Computed values

We ran DFT-PBEsol on klockmannite copper(II) selenide (2.5 GPa) and found that its V/N is 18.9 Å3/atom. In experiments on CuSe (P63/mmc) at ambient pressure, the volume is 19.31 Å³/atom (diffraction).
When Sr2CuSbO6 (Fm-3m) (under uniaxial strain of +2% in the [001] direction) is calculated with DFT-PBEsol, the V/N is 12.3 Å3/atom.
We ran MACE-MPA-0 (machine-learned potential) on Na2MgCd (P6_3/mmc) (under uniaxial strain of +1.5% in the [1-100] direction) and found that its V/N is 29.0 Å3/atom.
We ran DFT-PBE on antiperovskite Mn3GaC and found that its V/N is 11.0 Å3/atom. Experimentally, it has a volume of 11.83 Å³/atom (diffraction).
We ran SevenNet-l3i5 (machine-learned potential) on La2Au4CdGe (R-3m) (remark: doubtful: it relaxed to a cell whose proportions differ from the given one's by over 8%) and found that its V/N is 23.6 Å3/atom.
When Mg2GeSiN4 (Pc) is calculated with DFT-r2SCAN, the V/N is 11.1 Å3/atom.
When Ni3Fe (R-3m) (+1% biaxial strain in the (11-20) plane) is calculated with EAM (force field), the V/N is 10.9 Å3/atom. Measurements on unstrained Ni3Fe (Pm-3m) find a volume of 11.14 Å³/atom (diffraction).
When WNb2ReS8 (Pmm2) (-3% equibiaxial strain in (001)) is calculated with r2SCAN+D3(BJ), the V/N is 17.5 Å3/atom.
We ran DFT-PBEsol on Pb3ZrO5 (I4/mcm) and found that its V/N is 16.0 Å3/atom.
We ran DFT-PBEsol on NaRbAu2 (Fm-3m) and found that its V/N is 26.0 Å3/atom.
We ran DFT (LDA) on InB3N2As2 (Pmm2) and found that its V/N is 13.9 Å3/atom.
We ran PET-OMAD-S+D3(BJ) (machine-learned potential) on W4S5Se3 (Pm) (-1% equibiaxial strain in (001)) and found that its V/N is 17.1 Å3/atom.
We ran DFT-PBEsol on ScInO3 (R-3) (-0.5% equibiaxial strain in (0001)) and found that its V/N is 13.0 Å3/atom.
When TaNb2P3 (Cm) is calculated with DFT-PBE, the V/N is 16.1 Å3/atom.
When BC8 tin (under uniaxial strain of -2% in the [001] direction) is calculated with rev-vdW-DF2, the V/N is 33.7 Å3/atom. When unstrained Sn (I41/amd) is measured, the volume is 27.05 Å³/atom (diffraction).
We ran PBE+D3(BJ) on BiI3 (P-31m) and found that its V/N is 42.3 Å3/atom. In experiments on BiI3 (R-3), the volume is 42.23 Å³/atom (diffraction).